[HSE06] AuIn3O6 (P-1, triclinic): E_form = -1.2 eV/atom
[HSE06+D3] AgIn3Sb2Te2 (P-4m2, tetragonal): total magnetic moment per atom = 0.0 Bohr magnetons per atom
[r²SCAN] SrBiO3 (R3): total magnetic moment per atom = 0.0 Bohr magnetons per atom
[HSE06] AgAlSnSe4 (I-4, tetragonal): calculated electronic band gap = 2.1 eV [observed: AgAlSnSe4 (tetragonal): band gap 1.85 eV]
[r²SCAN] In2AsP (P-4m2, tetragonal): r2SCAN Boltzmann-transport lattice thermal conductivity κl along the best-conducting direction at 300 K = 42.38 W/m-K
[Boltzmann equation in r2SCAN, with Ti's mass set to 91.2] Ti3WN6 (Cmc21, orthorhombic), temperature: 300, grain: 20, mass of: Ti, mass: 91.2: directionally averaged κL at 300 K from the r2SCAN phonon BTE with one element's mass altered = 4.67 W/m-K, phonon thermal conductivity κph in the highest-κ direction at 300 K, from the Boltzmann equation with r2SCAN and a modified mass for one element = 6.20 W/m-K, lowest directional κL at 300 K (r2SCAN, phonon BTE, mass of one element altered) = 2.30 W/m-K, lattice thermal conductivity anisotropy κ_max/κ_min at 300 K with one element's mass changed (BTE, r2SCAN) = 2.70, κ_lat (avg., isotopically pure, 300 K, r2SCAN-BTE, mass of one element modified) = 4.69 W/m-K, mean fractional linewidth ⟨Γ/ω⟩ at T = 300 K from the phonon BTE (r2SCAN, one element assigned a different mass) = 2.44 %
[r²SCAN] Cu2SiTe3 (Cc): modulus of rigidity = 29 GPa, modulus of elasticity in tension = 74 GPa
[r²SCAN] CaBi2Se4 (Pm, monoclinic), (0 0 1) face: surface energy = 0.1 J/m²
[HSE06+D3] cesium lead iodide (Pnma, orthorhombic): calculated electronic band gap = 3.2 eV
[Boltzmann equation in r2SCAN] Y2BeO4 (Pnma, orthorhombic): relative coherence contribution to the lattice thermal conductivity at 300 K (BTE, r2SCAN) = 12.06 %, max/min LTC anisotropy at 300 K (DFT-r2SCAN + BTE) = 1.72, κ_lat along the lowest-conductivity axis (T = 300 K, BTE, r²SCAN) = 3.36 W/m-K, r2SCAN BTE mode-averaged phonon linewidth normalized by frequency at 300 K = 4.04 %, BTE-calculated mean phonon thermal conductivity κph at 300 K using the r²SCAN functional = 4.33 W/m-K
[PBE0] SrZnB2O5 (C2, monoclinic): ε(0) = 8
[AMSET without the carriers' screening of phonons (r2SCAN's bands fitted to HSE06's, with spin-orbit coupling)] chalcopyrite ZnGeP2 (I-42d): AMSET-calculated hole mobility μh at 300 K = 435 cm2/V·s, Seebeck coefficient calculated with AMSET at 300 K and a hole concentration of 10¹⁹ cm⁻³ = 272 uV/K, hole mobility μh at 300 K along the second-highest-mobility axis (AMSET) = 408 cm2/V·s, polar optical phonon scattering rate of holes in the pure crystal at 300 K = 8.3 per ps, fraction of hole scattering due to polar phonons in the pure crystal at 300 K = 85 %, AMSET electrical conductivity at 300 K for a hole concentration of 10¹⁹ cm⁻³ = 197 S/cm [observed: hole mobility 20 cm²/(V s) (295 K)]
[r²SCAN] Fe7Ni2 (P-3m1, trigonal): E_form = 0.0 eV/atom
[r2SCAN, from the Fermi surface] LuAlB4 (Pbam): average plasma frequency ωp = 4.09 eV
[r²SCAN] SrNi2Al9 (P6/mmm, hexagonal): cell volume per atom = 17 Å³ per atom
[r²SCAN] NaAg2In5 (Immm), (101) surface: surface energy = 0.5 J/m²
[Boltzmann equation in r2SCAN+U] Ba2Cu7(AsO4)6 (P-1) (remark: without scattering by spins): lattice thermal conductivity anisotropy κ_max/κ_min at 300 K (r2SCAN+U, BTE) = 1.53, minimum over directions of the lattice thermal conductivity κl at 300 K from Boltzmann transport using r2SCAN with a Hubbard U correction = 1.53 W/m-K, κl,avg (300 K, phonon BTE, r2SCAN+U) = 1.95 W/m-K, average lattice thermal conductivity at 300 K for a grain size of 50 nm (r2SCAN+U) = 1.4 W/m-K
[an optimally tuned hybrid with spin-orbit coupling] ZnAlON (Pmc21): calculated electronic band gap = 4.2 eV
[PBEsol, from the optical spectrum] simple cubic barium bismuthate, wavelength: 633, thickness: 10: free-carrier plasma energy = 4.01 eV
[r2SCAN+U] CaCu3Sn4O12 (Im-3, cubic): largest atomic magnetic moment = 0.70 Bohr magnetons, volume magnetization μ0M = 0.16 T, energy by which FM order is favored over the best competing order = 1 meV per magnetic atom
[ensemble Monte Carlo (on r2SCAN's valleys corrected by HSE06)] YAlSe3 (Pm): electron drift mobility in the field direction from Monte Carlo simulation = 91 cm2/V·s, average energy per electron in an electric field of 100 kV/cm = 0.068 eV, electron v_avg from x = 0 to 50 nm under an applied field of 100 kV/cm = 0.74 10⁷ cm/s, electron drift velocity at 100 kV/cm = 0.77 10⁷ cm/s
[r2SCAN+rVV10] Cu3Nb7O19 (P63/m, hexagonal): total magnetic moment per atom = 0.0 Bohr magnetons per atom
[r²SCAN] Zr4NiGe (I422, tetragonal): r2SCAN electron-phonon resistivity at 300 K in the lowest-resistivity direction, including any SOC correction = 72.52 μΩ-cm
[r²SCAN] Sc2Hf3N4 (C2/m, monoclinic): r2SCAN logarithmically averaged phonon energy ħω_log = 27.3 meV, intrinsic London penetration depth calculated with r²SCAN = 56 nm, r2SCAN superconducting coherence length in the clean limit = 248 nm, relative width of the superconducting gap distribution on the Fermi surface (r2SCAN functional) = 60 %, λ⟨ω²⟩ (r2SCAN) = 818 meV²
[Boltzmann equation in the hybrid HSE06] Tl2GeSe3 (P-1, triclinic): mean relative phonon linewidth at 300 K (BTE, HSE06) = 26.90 %
[r2SCAN with independent particles and HSE06's gap, at long wavelengths] γ-dicalcium silicate, gap: HSE06, wavelength: 589, thickness: 500: zero-frequency IPA refractive index n(0) = 1.652, Δn(ω→0) in the IPA = 0.007 [observed: refractive index 1.64 (γ, at 589 nm, least principal value), size of the birefringence 0.012 (γ)]
[r2SCAN+rVV10 with independent particles and HSE06's gap, where absorption reaches 1 per μm] CaSn4Te5 (I4/mmm): photon energy at which the absorption coefficient reaches 1 μm⁻¹ = 0.62 eV
[r2SCAN+rVV10] Cd5OS4 (I-4m2, tetragonal): total magnetic moment per atom = 0.0 Bohr magnetons per atom
[r²SCAN] Dy2ZrS5 (Pnma): bulk modulus = 92 GPa
[r²SCAN] cubic boron arsenide (F-43m, cubic): r2SCAN Boltzmann-transport lattice thermal conductivity κl along the best-conducting direction at 300 K = 1408.43 W/m-K
[HSE06] LiAsO3 (C2/c), temperature: 300: lattice thermal conductivity along the most conductive direction at 300 K from the Boltzmann transport equation with HSE06 = 6.47 W/m-K, direction-averaged LTC in the isotopically pure limit at 300 K (phonon BTE at the HSE06 level) = 4.43 W/m-K, HSE06-BTE ratio of four-phonon to total scattering for heat-conducting modes at T = 300 K = 19.1 %, Λ at κ_cum/κL = 0.5 (HSE06 phonon BTE, 300 K) = 24.6 nm, κph(300 K) along a from HSE06 Boltzmann transport calculations = 3.61 W/m-K, κL along b at 300 K (BTE, HSE06) = 3.28 W/m-K
[r²SCAN] Fe3ZnC (R-3m), (01-12) surface: surface energy = 2.5 J/m²